* Tl2NaRhF6 in Fm-3m: r2SCAN+rVV10 average volume per atom 14.9 Å³/atom [measured: volume 15.49 Å³/atom (diffraction)]
* ordered Mg$_{0.5}$Zn$_{0.5}$S in P-4m2, +1% (001) biaxial strain: DFT (PBEsol) average volume per atom 20.9 Å³/atom